DFT results

Experimentally, unstrained Sb2Se3 (Pnma) has a volume of 26.92 Å³/atom (diffraction).
Task: estimate the PBE+D3(BJ) result for orthorhombic antimony selenide (Pnma) (-1.5% uniaxial strain along [001]).
Answer: mean atomic volume 26 Å^3/atom

Q: What does PBE+U give for TmGdCo12P7 (P-6)?
A: The mean atomic volume is 12 Å^3/atom.

Q: What does DFT (LDA) give for orthorhombic Fe₂CoPdNi₄ (Pmmm)?
A: The D(E) averaged from about 0.2 eV below to about 0.2 eV above EF is 0.789 states/eV per atom, the spin polarization P close to the Fermi level is -56.33 % and the maximum local spin moment is 2.756 Bohr magnetons.

Task: estimate the PBE+D3(BJ) result for Ga4TeSeS2 (P3m1) (-3.6% biaxial strain in the (0001) plane, other dimensions held) (remark: doubtful: the gap is so narrow that the bands may be crossed or inverted).
Answer: calculated smallest direct gap 0.389 eV